DFT results

According to PET-MAD-S 1.6 (machine-learned potential), cesium bromide (CsBr) (space group P63/mmc, hexagonal) has a volume of 60.3 Å³ per atom.
At the r²SCAN+D4 level, MgCd2SeTe2 (space group Cm) shows a volume of 32.0 Å³ per atom.
At the GGA-PBEsol level, In2GaPAs2 (space group P-4m2, tetragonal) ((001)-plane biaxial strain: +1%) shows a volume of 25.6 Å³ per atom.
According to GGA-PBE, TiWN2 (space group P-6m2, hexagonal) has a volume of 10.0 Å³ per atom.
According to PBE+U, RbMn3As5O19 (space group Cm, monoclinic) has a volume of 15.0 Å³ per atom.
According to DFT-LDA, ordered CsPbBr2.5I0.5 (space group Cmmm, orthorhombic) ((010)-plane biaxial strain: +0.8%) has a volume of 40.2 Å³ per atom.
According to GGA-PBEsol, MnFeGe (space group P63/mmc, hexagonal) has a volume of 11.7 Å³ per atom.
According to r²SCAN, In2AlAsSb2 (space group Imm2, orthorhombic) has a volume of 30.7 Å³ per atom.
According to GGA-PBEsol, bcc iron has a volume of 10.9 Å³ per atom. In the lab, it shows a volume of 11.78 Å³/atom (diffraction).
According to GFN1-xTB (tight binding), ordered In0.5Ga0.25Al0.25N (space group I-4, tetragonal) has a volume of 14.7 Å³ per atom.
At the SevenNet-l3i5 (machine-learned potential) level, SbInNi2O6 (space group R3, rhombohedral) ((0001)-plane biaxial strain: +1%) shows a volume of 11.6 Å³ per atom.
According to SevenNet-l3i5 (machine-learned potential), NbCu (space group R-3m, rhombohedral) has a volume of 15.8 Å³ per atom.
At the DFT-LDA level, BeZnS2 (space group P-6m2, hexagonal) shows a volume of 16.7 Å³ per atom.
According to GGA-PBE, nickel monoaluminide (NiAl) (space group R-3m, rhombohedral) has a volume of 12.6 Å³ per atom. When NiAl (Pm-3m) is measured, the volume is 11.96 Å³/atom (diffraction).
At the r²SCAN level, TiGeSiO6 (space group P2) (-3.6% uniaxial strain along [001]) shows a volume of 16.4 Å³ per atom.
At the PET-OMat-S (machine-learned potential) level, CuPt-ordered In0.5Ga0.5As (space group R3m, rhombohedral) ((0001)-plane biaxial strain: +2.4%) shows a volume of 27.8 Å³ per atom.
According to WC, PtPdSi2 (space group Pmn21, orthorhombic) has a volume of 14.9 Å³ per atom.
At the PET-OMat-S (machine-learned potential) level, TiMo2Ni9 (space group R3m, rhombohedral) (+1% axial strain in the [0001] direction) shows a volume of 11.9 Å³ per atom.
At the PBE+D3(BJ) level, chromium trioxide (CrO3) (space group Ama2, orthorhombic) ((010)-plane biaxial strain: +1.6%) shows a volume of 14.8 Å³ per atom. Experiment gives unstrained CrO3 (Ama2) a volume of 14.71 Å³/atom (diffraction).
According to PET-OMat-S+D3(BJ) (machine-learned potential), V2Sn2S7Se (space group P3m1) (+2% uniaxial strain along [11-20]) has a volume of 20.3 Å³ per atom.
According to rigid-ion Morse (force field), Mg2GeO4 (space group P-3m1) (+0.5% biaxial strain in the (0001) plane) has a volume of 11.5 Å³ per atom. In the lab, unstrained Mg2GeO4 (Fd-3m) shows a volume of 10.01 Å³/atom (diffraction).
According to DFT-LDA, LaFeO3 (space group P3m1) (remark: doubtful: it relaxed to a cell whose proportions differ from the given one's by over 8%) has a volume of 12.8 Å³ per atom. Experimentally, LaFeO3 (Pnma) has a volume of 12.11 Å³/atom (diffraction).
According to rigid-ion Morse (force field), Mg3Al2O6 (space group R3m, rhombohedral) (at 8 GPa) has a volume of 10.0 Å³ per atom.
According to PET-MAD-S 1.6 (machine-learned potential), ordered Hf0.25Zr0.75O2 (space group Pmm2, orthorhombic) (+1% axial strain in the [010] direction) has a volume of 11.3 Å³ per atom.